DFT results

tetragonal yttrium oxyfluoride (P4/nmm) / DFT-r2SCAN / formation energy: -4.19 eV/atom [experiment: YOF (R-3m): formation enthalpy = -1235 kJ/mol (powder, 298 K, oxide melt drop solution calorimetry)]
NaCaNi2F7 (Imma) / r²SCAN+U / density: 3.85 g/cm³ / energy above competing phases: 13 meV/atom
MnFe3Ge2O8 (R3m) / DFT-r2SCAN / magnetic moment: 0.00 μB/atom
magnesium scandium vanadium oxide (MgScVO₄) (Imma) / DFT-r2SCAN / magnetic moment: 0.00 μB/atom